Simulation summary

At the EAM (force field) level, cubic Au7Cu [Fm-3m] (remark: without LO-TO splitting) shows a highest Γ-point phonon frequency of 139 cm-1.

At the DFT (LDA) level, orthorhombic SnO (tin monoxide) [Pmn21] (+1.2% shear strain between [100] and [001]) (remark: without LO-TO splitting) shows a highest Γ-point phonon frequency of 480 cm-1.

According to PET-MAD-S 1.6 (machine-learned potential), orthorhombic GePb4Sn3 [Amm2] (-2.4% biaxial strain in the (010) plane, other dimensions held) (remark: without LO-TO splitting) has a highest Γ-point phonon frequency of 212 cm-1.

According to EAM (force field), rhombohedral AuPt [R-3m] (remark: without LO-TO splitting) has a highest Γ-point phonon frequency of 144 cm-1.

At the SG4 level, tetragonal Al2MoRu3 [P4/mmm] (remark: without LO-TO splitting) shows a highest Γ-point phonon frequency of 352 cm-1.

According to DFT-PBEsol, cubic Cl6Rb2Ta [Fm-3m] (remark: without LO-TO splitting) has a highest Γ-point phonon frequency of 342 cm-1.

According to MACE-MPA-0 (machine-learned potential), tetragonal IrPdSc2 [P4/mmm] (remark: without LO-TO splitting) has a highest Γ-point phonon frequency of 266 cm-1.

According to DFT-HSE06, YCo [Cmcm] (on the lattice of YGe) (remark: doubtful; without LO-TO splitting) has a highest Γ-point phonon frequency of 271 cm-1.

At the HSE06+D3 level, γ-BrH4N [P4/nmm] (remark: without LO-TO splitting) shows a highest Γ-point phonon frequency of 3298 cm-1. As measured, BrH4N (phase II, disordered cubic (CsCl type), P-43m) has a highest zone-centre phonon of 3135 cm⁻¹ (single crystal, 300 K, F2 N-H stretch (nu3), highest Raman-active fundamental, Raman scattering).

At the DFT-r2SCAN level, MnGa2Se4 [I-4] (remark: without LO-TO splitting) shows a highest Γ-point phonon frequency of 247 cm-1. In experiments on it, the highest zone-centre phonon is 255.3 cm⁻¹ (single crystal, 295 K, polarised Raman).

At the DFT-r2SCAN level, rhombohedral Cd2MgTe4Zn [R3m] (remark: without LO-TO splitting) shows a highest Γ-point phonon frequency of 268 cm-1.

According to DFT-PBEsol, tetragonal Nb2PdZr2 [I4/mmm] (remark: without LO-TO splitting) has a highest Γ-point phonon frequency of 227 cm-1.